First-principles data

crystal  symmetry  case  functional  remark  result  experiment
Ba<sub>2</sub>GeSe<sub>4</sub>  P2<sub>1</sub>/m  (100) in-plane biaxial strain of +3%, no out-of-plane cell relaxation  DFT (r2SCAN)  -  harmonic average of the effective mass of holes over crystal directions 0.630 m0; average in-plane normal stress (+ tensile, − compressive) 1.734 GPa  -
Mn<sub>2</sub>Co<sub>3</sub>Al  P-3m1  -  MACE-MPA-0 (machine-learned potential)  -  C44 89.77 GPa; Poisson's ratio (Voigt–Reuss–Hill average) 0.253; polycrystalline longitudinal sound velocity 6.497 km s⁻¹; transverse wave speed c<sub>T</sub> in a polycrystalline solid 3.736 km s⁻¹; Debye characteristic temperature from elastic data 543.4 K  -
BaScAlO<sub>4</sub>  Imma  -  PBE0  -  theoretical minimum direct band gap 5.399 eV  -
Hf<sub>2</sub>SnS<sub>5</sub>Te  P3m1  (0001) in-plane biaxial strain of +4.5%, no out-of-plane cell relaxation  r²SCAN+D3(BJ)  -  theoretical electronic band gap 0.00 eV  -
BaCuNiF<sub>6</sub>  C2  -  HLE16  -  net spin moment 0.33 μ_B/atom  -
FeCo<sub>8</sub>  I4/mmm  -  DFT (PBEsol)  without LO-TO splitting  maximum zone-center phonon frequency (no LO-TO splitting) 275 cm^-1  -
Ta<sub>2</sub>MnNi  P4/mmm  -  PET-OMat-S (machine-learned potential)  -  bulk modulus K 218 GPa  -
OsSb<sub>6</sub>O<sub>12</sub>  R-3  -  r²SCAN+rVV10  -  near-Fermi-level density of states (DOS, window half-width ≈ 0.4 eV) 0.320 states/eV per atom  -
Rb<sub>2</sub>LiAuH<sub>6</sub>  I4/mmm  -  MACE-MPA-0 (machine-learned potential)  -  E<sub>f</sub> -0.21 eV/atom  -
ordered Zr<sub>0.5</sub>Ti<sub>0.5</sub>N  C2  -4.5% equibiaxial strain in (010)  DFT (r2SCAN)  -  a-axis lattice constant 10.36 Å; b 6.487 Å; c-axis lattice parameter 5.166 Å; mass density 6.778 g/cm^3; average nearest-neighbor distance ⟨d<sub>NN</sub>⟩ 2.089 Å; shortest center-to-vertex distance in the Ti coordination polyhedron 2.043 Å  -
C<sub>4</sub>H<sub>4</sub>N<sub>6</sub>S<sub>2</sub>  C2/c  pressurized to 8 GPa  r²SCAN+D3(BJ)  -  softest optical mode frequency at q = 0 (negative if unstable) 64.52 cm^-1  -
Nb4Au  Fmmm  -2.4% uniaxial strain along [001]  PET-OMAD-S (machine-learned potential)  -  atomic volume 17.3 Å^3/atom  -
W4Pd  Fmmm  -  DFT (PBEsol)  -  theoretical electronic band gap 0.00 eV  -
alpha-mercury sulfide  -  pressurized to 0.5 GPa  HSE06+D3  -  atomic volume 24.6 Å^3/atom  HgS (P3221) at ambient pressure: volume 23.55 Å³/atom (diffraction)
Pt<sub>7</sub>Cu  Fm-3m  uniaxially strained by +1% along [111]  DFT (r2SCAN)  -  a-axis lattice constant 7.822 Å; mass density 19.84 g/cm^3; average nearest-neighbor distance ⟨d<sub>NN</sub>⟩ 2.753 Å; shortest center-to-vertex distance in the Pt coordination polyhedron 2.753 Å; largest Pt–ligand distance in the first coordination shell 2.778 Å; mean strain normal to the load axis -0.326 %  unstrained Pt7Cu (Fm-3m): a = 7.789 Å (diffraction); unstrained Pt7Cu (kitagohaite, Ca7Ge type, Fm-3m): density 19.958 g/cm³ (calculated from X-ray cell)
LuScH2Br4  P-6m2, hexagonal  -  SevenNet-l3i5+D3(BJ) (machine-learned potential)  -  atomic volume 19.8 Å^3/atom  -
Mn<sub>2</sub>OsSi  F-43m  -  DFT (PBEsol)  -  bulk modulus K 272 GPa  -
TaGe  P6<sub>3</sub>/mmc  -  DFT (PBEsol)  doubtful  average band velocity magnitude at E<sub>F</sub> 3.752 10⁵ m/s  -
ordered In<sub>0.8</sub>Ga<sub>0.2</sub>Sb<sub>0.4</sub>As<sub>0.6</sub>  Cm  (100) in-plane biaxial strain of +1%, no out-of-plane cell relaxation  DFT (PBEsol)  -  theoretical electronic band gap 0.00 eV  -
In<sub>2</sub>NbVO<sub>8</sub>  P2  -  DFT (PBEsol)  -  E<sub>f</sub> -2.20 eV/atom  -
Bi3AlO  Pm-3m  -  MACE-MPA-0 (machine-learned potential)  -  E<sub>f</sub> -0.08 eV/atom  -
PbTe<sub>2</sub>  I4/mcm  -  LDA+SOC  -  near-Fermi-level density of states (DOS, window half-width ≈ 0.2 eV) 0.200 states/eV per atom  -
HgB2GeO6  R-3  -  MACE-MPA-0 (machine-learned potential)  -  arithmetic mean of the Voigt and Reuss shear moduli 40.09 GPa; modulus of elasticity (Hill average) 108.9 GPa; C11 282.2 GPa; C12 113.1 GPa; C13 79.19 GPa; C33 138.1 GPa  -
K2TcF6  P-3m1  -  DFT (PBEsol)  -  theoretical electronic band gap 0.00 eV  -
Rb<sub>2</sub>K<sub>2</sub>AuBr<sub>2</sub>Cl  P2/m  -  DFT (LDA)  doubtful  harmonic average of the effective mass of holes over crystal directions 1.520 m0  -
SrCaO2  P-3m1  -  hybrid DFT (HSE06)  -  atomic volume 15.3 Å^3/atom  -
Al5N2PAs2  R3m  -  OFR2  -  near-Fermi-level density of states (DOS, window half-width ≈ 0.2 eV) 0.050 states/eV per atom  -
HfZr<sub>5</sub>C<sub>3</sub>N<sub>3</sub>  Cm  -2.4% equibiaxial strain in (001)  DFT (r2SCAN)  -  a-axis lattice constant 12.10 Å; b 3.150 Å; c-axis lattice parameter 7.987 Å; mass density 8.154 g/cm^3; average nearest-neighbor distance ⟨d<sub>NN</sub>⟩ 2.254 Å; shortest center-to-vertex distance in the C coordination polyhedron 2.240 Å  -
FeCo3Au3  Cm  -3% uniaxial strain along [100]  hybrid DFT (HSE06)  -  near-Fermi-level density of states (DOS, window half-width ≈ 0.2 eV) 0.315 states/eV per atom; near-E<sub>F</sub> spin polarization -24.32 %; largest on-site spin moment 3.335 μ_B  -
Au<sub>5</sub>Pd<sub>2</sub>Zn  I4/mmm  -  MACE-MPA-0 (machine-learned potential)  -  atomic volume 16.9 Å^3/atom  -
TiNbZn<sub>4</sub>  F-43m  -  PET-MAD-S 1.6 (machine-learned potential)  without LO-TO splitting  maximum zone-center phonon frequency (no LO-TO splitting) 326 cm^-1  -
Nb4CoPtAl6  P-3m1  -0.8% biaxial strain in the (0001) plane  DFT (r2SCAN)  -  a-axis lattice constant 5.114 Å; c-axis lattice parameter 7.922 Å; mass density 7.288 g/cm^3; average nearest-neighbor distance ⟨d<sub>NN</sub>⟩ 2.570 Å; shortest center-to-vertex distance in the Al coordination polyhedron 2.422 Å; largest Al–ligand distance in the first coordination shell 2.990 Å  -